DFT results

1. potassium bismuth niobium oxide K2BiNbO6 [P4/mmm, tetragonal]: PET-OMat-S (machine-learned potential) (remark: without LO-TO splitting) highest optical phonon frequency at Γ 654 cm-1
2. MnCo2 [P-3m1]: MEAM (force field) (remark: without LO-TO splitting) highest optical phonon frequency at Γ 237 cm-1
3. AsNbO4 [P-4m2]: MACE-MPA-0 (machine-learned potential) (remark: without LO-TO splitting) highest optical phonon frequency at Γ 510 cm-1
4. VWCO [P3m1]: PET-OMAD-S (machine-learned potential) (remark: without LO-TO splitting) highest optical phonon frequency at Γ 778 cm-1
5. zinc indium aluminum oxide Zn2InAl3O8 [R-3m, rhombohedral]: MACE-MPA-0 (machine-learned potential) (remark: without LO-TO splitting) highest optical phonon frequency at Γ 661 cm-1
6. indium nitride InN: PET-MAD-S 1.6 (machine-learned potential) (remark: without LO-TO splitting) highest optical phonon frequency at Γ 571 cm-1 [measured: InN (F-43m): highest zone-centre phonon 457 cm⁻¹ (film, Raman scattering)]
7. ordered Si0.5Ge0.5O2 [I41md, tetragonal], uniaxially strained by +1% along [001]: PBEsol (remark: without LO-TO splitting) highest optical phonon frequency at Γ 876 cm-1
8. antifluorite Li2Te, uniaxial [001] strain of +2.25%, laterally clamped: PBEsol+D3(BJ) (remark: without LO-TO splitting) highest optical phonon frequency at Γ 352 cm-1
9. Al3 P2 Sb1 [P3m1, trigonal], in the Ga3P2Sb lattice: PET-OMat-S (machine-learned potential) (remark: without LO-TO splitting) highest optical phonon frequency at Γ 416 cm-1
10. intermetallic Ni2Al3 [P-3m1, trigonal], in the Pt2Al3 lattice: PBE (remark: without LO-TO splitting) highest optical phonon frequency at Γ 267 cm-1
11. platinum sulfide PtS2, sheet: SCAN (remark: without LO-TO splitting) highest optical phonon frequency at Γ 345 cm-1
12. ordered Hf0.6Zr0.4Se2 [P-3m1, trigonal], +1% biaxial strain parallel to (0001), zero out-of-plane strain: PBE+D3(BJ) (remark: without LO-TO splitting) highest optical phonon frequency at Γ 257 cm-1
13. intermetallic Fe3CoPt8 [P2/m, monoclinic]: EAM (force field) (remark: not the ground state; without LO-TO splitting) highest optical phonon frequency at Γ 225 cm-1
14. ytterbium carbide YbC6 [P63/mmc, hexagonal]: PBEsol (remark: without LO-TO splitting) highest optical phonon frequency at Γ 1505 cm-1 [measured: highest zone-centre phonon 1515 cm⁻¹ (stage-1 graphite intercalation compound, 300 K, micro-Raman)]
15. K2NiO2 [I4/mmm]: PBE+U (remark: without LO-TO splitting) highest optical phonon frequency at Γ 790 cm-1
16. In3GaAl2Sb6 [P-4m2], +1% biaxial strain in the (001) plane: PBEsol (remark: without LO-TO splitting) highest optical phonon frequency at Γ 308 cm-1
17. NbAl2 [I4/mmm], at 6 GPa: PET-OMAD-S (machine-learned potential) (remark: without LO-TO splitting) highest optical phonon frequency at Γ 341 cm-1
18. pyrite-type OsS2 [Pa-3, cubic]: PBEsol (remark: without LO-TO splitting) highest optical phonon frequency at Γ 467 cm-1
19. FePd2Ni3 [P4mm]: EAM (force field) (remark: without LO-TO splitting) highest optical phonon frequency at Γ 282 cm-1
20. W2Mo2S5Se3 [P3m1], +3.6% biaxial strain in the (0001) plane, other dimensions held: PET-MAD-S 1.6+D3(BJ) (machine-learned potential) (remark: without LO-TO splitting) highest optical phonon frequency at Γ 413 cm-1
21. ordered Sn0.5Si0.5O2 [Cmmm, orthorhombic], -1.5% biaxial strain parallel to (001), zero out-of-plane strain: rigid-ion Morse (force field) (remark: without LO-TO splitting) highest optical phonon frequency at Γ 985 cm-1
22. Mo2 S2 Se1 Te1 [P3m1, trigonal], uniaxially strained by +2% along [0001]: PBE+D3(BJ) (remark: without LO-TO splitting) highest optical phonon frequency at Γ 444 cm-1
23. potassium bismuth niobium chloride K4BiNbCl12 [R-3m, rhombohedral]: MACE-MPA-0 (machine-learned potential) (remark: without LO-TO splitting) highest optical phonon frequency at Γ 348 cm-1
24. Te-I, ε_biax = +0.75% in the (10-10) plane: PBEsol (remark: without LO-TO splitting) highest optical phonon frequency at Γ 133 cm-1 [measured: unstrained Te (P3221): highest zone-centre phonon 141 cm⁻¹ (Raman at room temperature)]
25. tetragonal BaTiO3 [P4mm], +0.75% biaxial strain in the (001) plane: rigid-ion Morse (force field) (remark: doubtful; without LO-TO splitting) highest optical phonon frequency at Γ 643 cm-1 [measured: unstrained BaTiO3 (P4mm): highest zone-centre phonon 515 cm⁻¹ (single crystal, Raman)]
26. B2 CoGa, ε_biax = +3% in the (110) plane: r2SCAN (remark: without LO-TO splitting) highest optical phonon frequency at Γ 253 cm-1
27. ordered Sn0.25Si0.75 [R3m, rhombohedral]: GFN1-xTB (tight binding) (remark: without LO-TO splitting) highest optical phonon frequency at Γ 458 cm-1
28. potassium tantalum niobium oxide K2TaNbO6 [Fm-3m, cubic]: PBEsol (remark: without LO-TO splitting) highest optical phonon frequency at Γ 899 cm-1
29. tetragonal TlInSe2 [I4/mcm]: SevenNet-l3i5 (machine-learned potential) (remark: without LO-TO splitting) highest optical phonon frequency at Γ 210 cm-1
30. intermetallic MgEu [Pm-3m, cubic]: PBE (remark: without LO-TO splitting) highest optical phonon frequency at Γ 179 cm-1
31. gallium antimonide GaSb [P4/mmm, tetragonal]: PBEsol (remark: without LO-TO splitting) highest optical phonon frequency at Γ 104 cm-1 [measured: GaSb (F-43m): highest zone-centre phonon 226 cm⁻¹ (by Raman scattering, on a bulk sample)]
32. diamond-cubic Ge [Fd-3m]: AM05 (remark: without LO-TO splitting) highest optical phonon frequency at Γ 287 cm-1 [measured: highest zone-centre phonon 301 cm⁻¹ (diamond type, Raman scattering)]